Calculated properties

BeZnTe2 (I-42d); PET-MAD-S 1.6+D3(BJ) (machine-learned potential) (remark: without LO-TO splitting); highest optical phonon frequency at Γ: 463 cm-1
SrAu2Al3 (P6/mmm); DFT (PBEsol); elastic constant C33: 195.1 GPa; elastic constant C44: 49.69 GPa; ħω_p (directional average): 5.984 eV; ħω_p,ab: 5.787 eV; Drude ħω_p (c-axis component): 6.359 eV; orientationally averaged ρλ figure of merit: 13.24 10⁻¹⁶ Ω m²
LiIn2NbO6 (R3); r²SCAN+D3(BJ)-ATM (remark: doubtful: it includes the strain energy of another functional's geometry); E_form: -2.26 eV atom⁻¹
Ti3GaN4 (Pm-3m); HSE06 hybrid DFT (remark: doubtful: it includes the strain energy of another functional's geometry); energy relative to the composition-weighted average of GaN and TiN in their Fm-3m forms: 124.2 meV atom⁻¹
Ti3PtN (Pmmm); HSE06 hybrid DFT; density of states N(E) averaged over approximately E_F ± 0.2 eV: 0.513 states/eV per atom
AuIn (I41/amd); WC; density of states N(E) averaged over approximately E_F ± 0.2 eV: 0.404 states/eV per atom
SrFe2SiP (I4mm); HSE06 hybrid DFT; average volume per atom: 16.3 Å3/atom
CsHO (Cmc2_1), with the lattice vectors of FrHO; r2SCAN meta-GGA; frequency of the lowest Γ-point optical mode (negative values denote imaginary frequencies): 43.07 cm-1; average electronic part of the relative permittivity: 2.646; directionally averaged long-wavelength refractive index: 1.627
V3Mo2Rh (P4/mmm); DFT-LDA; density of states N(E) averaged over approximately E_F ± 0.2 eV: 0.859 states/eV per atom
Bi2S2Te (I4/mmm); SG4; density of states N(E) averaged over approximately E_F ± 0.2 eV: 0.306 states/eV per atom
ZnGa2SnN4 (I-42m); DFT-LDA; orientationally averaged effective hole mass (harmonic average): 0.237 m0
CsHF (C2/m); HSE06+BSE; E_b (lowest direct exciton): 1.327 eV; energy of the first bright exciton: 6.035 eV; BSE refractive index at 589 nm: 1.609
BaSrI4 (R-3m); SevenNet-l3i5 (machine-learned potential); average volume per atom: 46.4 Å3/atom
K2NaRhF6 (Fm-3m); DFT (PBEsol); K_0: 48 GPa
Rb2K2BeAs2 (R-3m); HISS (remark: doubtful); orientationally averaged effective hole mass (harmonic average): 1.754 m0
Ca2NiPtGa (Imm2); HSE06 hybrid DFT; average volume per atom: 20.5 Å3/atom
ScAlN2 (P3m1); DFT (PBEsol) (remark: without LO-TO splitting); highest optical phonon frequency at Γ: 662 cm-1
La4Te2Se2HF3 (Cm); DFT-LDA (remark: doubtful); orientationally averaged effective hole mass (harmonic average): 0.486 m0
CdO (Fm-3m), +0.8% biaxial strain in the (001) plane; HSE06 hybrid DFT; average volume per atom: 13.1 Å3/atom; vs experimental value: unstrained CdO (Fm-3m): volume = 12.95 Å³/atom (diffraction)
BaTa2O6 (P-31m), ε_biax = +3% in the (11-20) plane; r2SCAN meta-GGA; frequency of the lowest Γ-point optical mode (negative values denote imaginary frequencies): 15.48 cm-1; average electronic part of the relative permittivity: 3.636; directionally averaged long-wavelength refractive index: 1.907
tetragonal antiperovskite Li2HOCl; HSE06+D3(BJ); effective mass of electrons: 0.50 m0
BaLa (P-3m1); r2SCAN meta-GGA; average volume per atom: 48.6 Å3/atom
MgTlSb (P4/nmm); DFT (PBEsol); frequency of the lowest Γ-point optical mode (negative values denote imaginary frequencies): 38.92 cm-1
GeSiC2 (R3m), strained +2.4% in shear between [1-100] and [0001]; PET-OMat-S (machine-learned potential); strain energy: 2.298 meV atom⁻¹; shear stress: 2.654 GPa